Q: What does BEEF-vdW give for a neutral interstitial H atom (H_i) in InWBa2O6 [Fm-3m] (30-site supercell)?
A: The density of electronic states g(E) within roughly 0.4 eV on either side of the Fermi level is 0.531 states/eV per atom.

Q: What does SOGGA give for a neutral Ti-on-Cu antisite defect (TiCu) in CuTi3 [Pm-3n] (32-site supercell)?
A: The density of electronic states g(E) within roughly 0.4 eV on either side of the Fermi level is 1.364 states/eV per atom.

Q: What does SCAN+rVV10 give for a neutral Se-site vacancy (VSe) (6-fold site) in a sheet of In3Se4 (28-site supercell)?
A: The density of electronic states g(E) within roughly 0.4 eV on either side of the Fermi level is 0.140 states/eV per atom.

Task: estimate the r2SCAN meta-GGA result for Ru substituting for Fe in hexagonal FeGe [P6/mmm] (1 in 18).
Answer: density of electronic states g(E) within roughly 0.4 eV on either side of the Fermi level 0.562 states/eV per atom, spin polarization around the Fermi energy -9.29 %, net spin magnetisation per cell 38.24 μ_B and largest single-site spin moment (m_max) 2.478 μ_B

Q: What does DFT (PBEsol) give for Sn2Si4CGe5 [R3]?
A: The density of electronic states g(E) within roughly 0.4 eV on either side of the Fermi level is 0.170 states/eV per atom.

Q: What does DFT (PBEsol) give for TaIr [Pmma]?
A: The density of electronic states g(E) within roughly 0.4 eV on either side of the Fermi level is 0.754 states/eV per atom.

Task: estimate the BEEF-vdW result for CuMn2Ge2 [P2/c].
Answer: density of electronic states g(E) within roughly 0.4 eV on either side of the Fermi level 0.567 states/eV per atom, spin polarization around the Fermi energy -8.94 % and largest single-site spin moment (m_max) 1.941 μ_B

Task: estimate the HSE06 hybrid DFT result for SnInO2 [C2/m].
Answer: density of electronic states g(E) within roughly 0.4 eV on either side of the Fermi level 0.105 states/eV per atom

Task: estimate the sX-LDA result for ordered HfSi0.25Ge0.75 [Pm-3m].
Answer: density of electronic states g(E) within roughly 0.4 eV on either side of the Fermi level 0.221 states/eV per atom

Task: estimate the r2SCAN meta-GGA result for a neutral Fe-on-Co antisite defect (FeCo) (11-fold site) in PtCo3Fe2 [P-3m1] (36-site supercell).
Answer: density of electronic states g(E) within roughly 0.4 eV on either side of the Fermi level 0.666 states/eV per atom, spin polarization around the Fermi energy -60.53 %, net spin magnetisation per cell 72.75 μ_B and largest single-site spin moment (m_max) 3.083 μ_B

Task: estimate the r2SCAN meta-GGA result for a Nb dopant on a Mo site (Nb_Mo) (site 2 of 2) in Mo3V5 [P4/mmm] (sublattice concentration 1/12).
Answer: density of electronic states g(E) within roughly 0.4 eV on either side of the Fermi level 1.132 states/eV per atom

Q: What does r2SCAN meta-GGA give for a Mn dopant on a vanadium site (Mn_V) (site 1 of 3) in Rh4RuV3 [Amm2] (sublattice concentration 1/12) (remark: doubtful: the cells may be in different spin or electronic states, so their differences needn't come from the stated change)?
A: The density of electronic states g(E) within roughly 0.4 eV on either side of the Fermi level is 0.813 states/eV per atom and the net spin magnetisation per cell is 9.679 μ_B.

Task: estimate the r2SCAN meta-GGA result for an Al dopant on a Ga site (AlGa) in Ga2Zn2Sc [I4/mmm] (sublattice concentration 1/10).
Answer: density of electronic states g(E) within roughly 0.4 eV on either side of the Fermi level 0.239 states/eV per atom

Task: estimate the DFT (PBEsol) result for a neutral vanadium-on-Ti antisite defect (site 2 of 2) in VTi2ZrN4 [F222] (32-site supercell) (remark: doubtful).
Answer: density of electronic states g(E) within roughly 0.4 eV on either side of the Fermi level 0.516 states/eV per atom, spin polarization around the Fermi energy 2.00 %, net spin magnetisation per cell 0.936 μ_B and largest single-site spin moment (m_max) 1.060 μ_B

Measurements on VYO3 (Pnma) find an ordered moment of 1.72 μB (low-temperature perovskite phase (below 75 K), single crystal, for V, neutron diffraction magnetic refinement).
Q: What does DFT (PBEsol) give for perovskite VYO3 [Pnma]?
A: The density of electronic states g(E) within roughly 0.4 eV on either side of the Fermi level is 0.476 states/eV per atom, the spin polarization around the Fermi energy is 97.05 % and the largest single-site spin moment (m_max) is 1.536 μ_B.

Task: estimate the rev-vdW-DF2 result for a Ti dopant on a W site (TiW) in W4BaO12 [Im-3m] (sublattice concentration 1/8).
Answer: density of electronic states g(E) within roughly 0.4 eV on either side of the Fermi level 0.121 states/eV per atom